First-principles data

According to PET-OMAD-S (machine-learned potential), tetragonal Cd4BeSeTe4 [I-4m2] has a formation energy of -0.38 eV per atom. According to r2SCAN meta-GGA, ZnIn2O4 [Cmcm] has a formation energy of -1.62 eV per atom. At the DFT (PBEsol) level, trigonal ZrTi3Sb2P2 [P3m1] shows a formation energy of -1.05 eV per atom. According to DFT-LDA, monoclinic Ba2SrLa3N3O3 [Cm] (remark: doubtful: it includes the strain energy of another functional's geometry) has a formation energy of -2.16 eV per atom. According to AM05, tetragonal CaGa3Al [I4mm] (remark: doubtful: it includes the strain energy of another functional's geometry) has a formation energy of -0.34 eV per atom. At the PET-OMAD-S (machine-learned potential) level, cubic TiAu2Ga [Fm-3m] shows a formation energy of -0.36 eV per atom. At the DFT (PBEsol) level, BeHg2TeSe2 [Cmc21] shows a formation energy of -0.31 eV per atom. According to WC, cubic RuPtAgAl [F-43m] has a formation energy of -0.15 eV per atom. At the MS-PBEl level, trigonal TiNb2Si2C5 [P3m1] shows a formation energy of -0.02 eV per atom. At the optPBE-vdW level, LuScCu2O2Te2 [P4mm] shows a formation energy of -1.80 eV per atom. According to DFT-LDA, Li3VO4 [C2/m] has a formation energy of -2.47 eV per atom. According to HSE06 hybrid DFT, hexagonal Ti6RuTe2 [P-62m] (remark: doubtful: it includes the strain energy of another functional's geometry) has a formation energy of -0.51 eV per atom. According to DFT-LDA, Hg2Ga2O5 [R3m] has a formation energy of -1.31 eV per atom. At the DFT (PBEsol) level, rhombohedral MgBiO3 [R3] shows a formation energy of -1.69 eV per atom. According to r²SCAN+SOC, orthorhombic Hf3Rh6Zn2Ga [Immm] (remark: doubtful: it includes the strain energy of another functional's geometry) has a formation energy of -0.92 eV per atom. At the DFT (PBEsol) level, tetragonal CuCd2AlSe4 [I-42m] shows a formation energy of -0.57 eV per atom. At the rVV10 level, triclinic AsP7S12 [P1] shows a formation energy of -0.26 eV per atom. According to DFT-LDA, tetragonal Na2NbO3F [I4mm] (remark: doubtful: it includes the strain energy of another functional's geometry) has a formation energy of -2.80 eV per atom. At the r²SCAN+rVV10 level, Sr2AgAuCo2Si4 [C222] shows a formation energy of -0.36 eV per atom. According to DFT-LDA, tetragonal NbRh3Cd2 [P4/mmm] (remark: doubtful: it includes the strain energy of another functional's geometry) has a formation energy of -0.26 eV per atom. In experiments on Au4Sc (I4/m), the formation enthalpy is -286.5 kJ/mol (high-temperature direct synthesis calorimetry). At the r2SCAN meta-GGA level, tetragonal Au4Sc [I4/m] shows a formation energy of -0.59 eV per atom. According to optB86b-vdW, monoclinic YScAg4 [C2/m] (remark: doubtful: it includes the strain energy of another functional's geometry) has a formation energy of -0.33 eV per atom. According to OFR2, Sr2CaAl3 [P4/mmm] (remark: doubtful: it includes the strain energy of another functional's geometry) has a formation energy of -0.16 eV per atom. At the r²SCAN+SOC level, monoclinic BeCuGaTe3 [Cm] shows a formation energy of -0.36 eV per atom.